First-principles data

MACE-MPA-0 (machine-learned potential) run on NaInI4 in #82 finished: mean atomic volume = 52.8 A^3/atom; vs experiment: NaInI4 (P21/c): volume 42.34 Å³/atom (diffraction)
GGA-PBEsol run on NaAgHgGeSSe3 in P1, -1% biaxial strain in the (010) plane (remark: without LO-TO splitting) finished: top zone-centre optical mode = 360 1/cm
PET-OMAD-S (machine-learned potential) run on Hg2Cd2SeTe3 in Fmm2 finished: ΔH_f = -0.28 eV/atom
PBEsol on HSE06 bands with spin–orbit coupling run on TaTe2H in #160 finished: electron mobility averaged over all directions at 300 K = 1154 cm²/(V s), electron mobility perpendicular to the c axis at 300 K = 1111 cm²/(V s), c-axis electron mobility μ_n (300 K) = 1242 cm²/(V s)
GGA-PBEsol run on TiNi2P2 in #139 finished: K_0 = 196 GPa
GGA-PBEsol run on La2AsO2 in #139 finished: N(E) within ~0.2 eV of E_F = 0.214 states/eV per atom, G_Hill = 29.14 GPa, polycrystalline Young's modulus (Hill) = 76.62 GPa, elastic constant C11 = 126.4 GPa, elastic constant C12 = 55.90 GPa, elastic constant C13 = 38.02 GPa
GAM run on TiSiO4 in #186 finished: average electron effective mass = 3.10 m_0
r²SCAN run on YIr2Al3 in #191 finished: ΔH_f = -0.91 eV/atom